Simulation summary

Compound  Space group  System  Functional  Remark  Result  measured
tetragonal Ga2PSb  I-42d, no. 122  (101)-oriented surface  DFT-r2SCAN  -  surface formation energy 0.88 J m-2  -
NaCl-type STm  -  -  DFT-r2SCAN  -  relative spread of the superconducting gap over the Fermi surface (r2SCAN, with any SOC correction) 60 %; clean-limit London penetration depth (r2SCAN, with any spin-orbit correction) 36 nm; clean-limit coherence length (r2SCAN, with any SOC correction) 196 nm; electron–phonon coupling constant times mean square phonon energy (r2SCAN, including any spin–orbit correction) 202 meV²; Allen–Dynes logarithmic average frequency 11.3 meV  -
W5N6  P63/mcm  temperature: 300, grain: 20  Boltzmann equation in r²SCAN  without scattering by electrons; metallic, and in good metals electrons carry most of the heat; the lattice part leaves out scattering by electrons, so may be too high  Tr(κL)/3 at 300 K from DFT (r2SCAN) and the Boltzmann transport equation 14.41 W/mK; smallest eigenvalue of the κL tensor at 300 K (r2SCAN-BTE) 8.19 W/mK; ratio of maximum to minimum directional lattice thermal conductivity at 300 K from the Boltzmann transport equation with the r2SCAN functional 2.14; average lattice thermal conductivity at 300 K for a grain size of 20 nm (r2SCAN) 6.12 W/mK  -
orthorhombic Hf2ScSn  Cmcm, no. 63  (010)-oriented surface  DFT-r2SCAN  -  surface formation energy 1.25 J m-2  -
orthorhombic AsInO4  Cmcm, no. 63  -  DFT-HSE06  -  calculated energy gap 3.52 eV  -
orthorhombic CaCd3O4  Imm2, no. 44  -  DD-r²SCANH with spin-orbit coupling  -  calculated energy gap 2.25 eV  -
tetragonal Fe5Zn4  I4/mmm, no. 139  -  DFT-r2SCAN  -  mean interband contribution to Im ε between 800 and 2500 nm 36.4; mean absorption cross section per unit volume of a small sphere in water at wavelengths from 700 to 1350 nm 4.7 μm² per μm³; mean absorption cross section per unit volume of a small sphere in water at wavelengths from 400 to 700 nm 19.6 μm² per μm³  -
orthorhombic FO7U3  Amm2, no. 38  -  r²SCAN+U  -  max. atomic moment 0.89 μ_B; saturation magnetisation μ_0M_s 0.00 T; energy of the lowest non-ferromagnetic order relative to the ferromagnetic state -12 meV per magnetic atom  -
orthorhombic BiS6Sb3  Pmn21, no. 31  -  DD-r²SCANH with spin-orbit coupling  -  DD-r2SCANH minimum direct gap minus fundamental gap 0.02 eV  -
hexagonal B2C6Ca  P6/mmm, no. 191  -  r²SCAN+rVV10  -  crystal density 2.17 g/cm³; energy relative to the most stable decomposition products 38 meV/atom; E_coh per atom 6.99 eV atom⁻¹; N(EF) 0.04 per eV per atom  -
ferroelectric LiNbO3  R3c, no. 161  -  a model fitted to full electron-phonon transport (PBEsol, on bands fitted to HSE06's, with spin-orbit coupling)  -  n-type PF_max (averaged over directions, model fitted to full electron-phonon matrix elements) 9.2 μW/(cm K²)  -
orthorhombic F2KO2P  Pnma, no. 62  -  DFT-r2SCAN  -  minimum Grüneisen parameter of zone-center modes above 50 cm⁻¹ -0.07; mode Grüneisen parameter of the highest-frequency zone-center phonon 0.08; pressure coefficient dν/dP of the highest optical mode at Γ 5.69 cm⁻¹ per GPa; ω_max(Γ) without LO-TO splitting 1326 cm-1; pressure derivative of the highest Raman-active phonon frequency 5.69 cm⁻¹ per GPa; bulk modulus B under hydrostatic conditions 18 GPa  highest zone-centre phonon 1340 cm⁻¹ (infrared spectrum)